First-principles data

According to DFT-r2SCAN, Pd3Au2In2 (C2/m) has a density of states N(E) averaged over approximately E_F ± 0.2 eV of 0.297 states/eV per atom.
According to DFT-r2SCAN, TbAuCu4 (F-43m) has a density of states N(E) averaged over approximately E_F ± 0.2 eV of 1.373 states/eV per atom and a spin polarization near the Fermi level of -67.68 %.
At the DFT-PBEsol level, Ta5Cr2 (R-3m) (-1.5% biaxial strain parallel to (0001)) shows a density of states N(E) averaged over approximately E_F ± 0.2 eV of 1.141 states/eV per atom, an elastic strain energy of 7.141 meV per atom and a direction-averaged in-plane stress σ_ip (positive for tension) of -4.214 GPa.
At the vdW-DF3-opt1 level, TaNbSe (P4mm) shows a density of states N(E) averaged over approximately E_F ± 0.2 eV of 0.597 states/eV per atom.
According to MS-PBEl, Sc3Au4 (I4/mmm) (in the Sc3Cu4 lattice) has a density of states N(E) averaged over approximately E_F ± 0.2 eV of 0.945 states/eV per atom.
At the DFT-PBEsol level, VIr4Pd3 (I4/mmm) shows a density of states N(E) averaged over approximately E_F ± 0.2 eV of 0.894 states/eV per atom, a modulus of rigidity (Hill average) of 147.2 GPa, an E_Hill of 378.3 GPa, a single-crystal elastic constant C11 of 453.6 GPa, a single-crystal elastic constant C12 of 226.3 GPa and a single-crystal elastic constant C13 of 216.0 GPa.
Measurements on unstrained Fe3Si (Fm-3m) find an ordered moment of 2.4 μB (for Fe). According to DFT-HSE06, Fe3Si (Fm-3m) (+2.4% uniaxial strain along [001], other dimensions held) has a density of states N(E) averaged over approximately E_F ± 0.2 eV of 0.579 states/eV per atom, a spin polarization near the Fermi level of -60.75 % and a highest spin magnetic moment among all atomic sites of 2.946 Bohr magnetons.
At the DFT-HSE06 level, PrRhNiSnSb (P4/nmm) shows a density of states N(E) averaged over approximately E_F ± 0.2 eV of 0.304 states/eV per atom, a spin polarization near the Fermi level of 3.83 % and a highest spin magnetic moment among all atomic sites of 1.940 Bohr magnetons.
Measurements on ErP (NaCl type) find an ordered moment of 5.7 μB (for Er, low temperature, neutron diffraction). At the LDA+U level, ErP (P6_3/mmc) shows a density of states N(E) averaged over approximately E_F ± 0.2 eV of 0.160 states/eV per atom, an average Fermi velocity of 4.573 10⁵ m/s, a spin polarization near the Fermi level of 1.66 % and a highest spin magnetic moment among all atomic sites of 2.984 Bohr magnetons.
According to HISS, Mn2Au4Ag3 (C2/m) has a density of states N(E) averaged over approximately E_F ± 0.2 eV of 0.223 states/eV per atom, a spin polarization near the Fermi level of -11.29 % and a highest spin magnetic moment among all atomic sites of 4.638 Bohr magnetons.
At the BEEF-vdW level, NbCo (P2/m) shows a density of states N(E) averaged over approximately E_F ± 0.2 eV of 1.194 states/eV per atom.
According to r²SCAN+SOC, FeIr3 (Pm-3m) (on the lattice of UIr3) has a density of states N(E) averaged over approximately E_F ± 0.2 eV of 1.071 states/eV per atom, a highest spin magnetic moment among all atomic sites of 3.482 Bohr magnetons and a maximum absolute m_orb over all atomic sites of 0.092 Bohr magnetons.
According to DFT (LDA), Ti3Te4 (C2/m) has a density of states N(E) averaged over approximately E_F ± 0.2 eV of 0.964 states/eV per atom.
At the PBEsol+D3(BJ) level, Ag (Fm-3m) (-0.75% biaxial strain parallel to (111)) shows a density of states N(E) averaged over approximately E_F ± 0.2 eV of 0.252 states/eV per atom and an average Fermi velocity of 14.44 10⁵ m/s.
At the DFT-PBEsol level, MnIn (P4/mmm) shows a density of states N(E) averaged over approximately E_F ± 0.2 eV of 0.645 states/eV per atom, an average Fermi velocity of 4.136 10⁵ m/s, a spin polarization near the Fermi level of -24.37 %, a modulus of rigidity (Hill average) of 55.74 GPa, an E_Hill of 140.4 GPa and a single-crystal elastic constant C11 of 190.5 GPa.
According to DFT-PBEsol, BaLa2Ir (R-3m) (+0.5% biaxial strain parallel to (0001)) has a density of states N(E) averaged over approximately E_F ± 0.2 eV of 0.912 states/eV per atom, an elastic strain energy of 0.420 meV per atom and a direction-averaged in-plane stress σ_ip (positive for tension) of 0.306 GPa.
At the DFT (LDA) level, HfWS3Se (R3m) shows a density of states N(E) averaged over approximately E_F ± 0.2 eV of 0.265 states/eV per atom.
At the DFT-HSE06 level, ScInCS (P2/m) shows a density of states N(E) averaged over approximately E_F ± 0.2 eV of 0.069 states/eV per atom.
According to HISS, Zr3PtNiZnAl3 (P-6) has a density of states N(E) averaged over approximately E_F ± 0.2 eV of 0.317 states/eV per atom.
At the r²SCAN+SOC level, Zr4W (I4/m) shows a density of states N(E) averaged over approximately E_F ± 0.2 eV of 1.176 states/eV per atom.
At the DFT-PBEsol level, UAgP2 (I4/mmm) shows a density of states N(E) averaged over approximately E_F ± 0.2 eV of 1.492 states/eV per atom, a spin polarization near the Fermi level of 63.45 %, a modulus of rigidity (Hill average) of 58.01 GPa, an E_Hill of 149.3 GPa, a single-crystal elastic constant C11 of 212.9 GPa and a single-crystal elastic constant C12 of 82.16 GPa.
According to DFT-PBEsol, NbW2Ge2Si4 (Fmm2) has a density of states N(E) averaged over approximately E_F ± 0.2 eV of 0.284 states/eV per atom, a modulus of rigidity (Hill average) of 160.0 GPa, an E_Hill of 380.1 GPa, a Poisson's ratio (Voigt–Reuss–Hill average) of 0.187, a longitudinal wave speed c_L in a polycrystal of 6.679 km/s and a transverse sound velocity v_t of the polycrystalline aggregate of 4.143 km/s.
According to DFT-r2SCAN, Al4Ir3RhCo2 (Amm2) has a density of states N(E) averaged over approximately E_F ± 0.2 eV of 0.632 states/eV per atom.
According to r²SCAN-L, Ga2B3NP4 (R3m) has a density of states N(E) averaged over approximately E_F ± 0.2 eV of 0.049 states/eV per atom.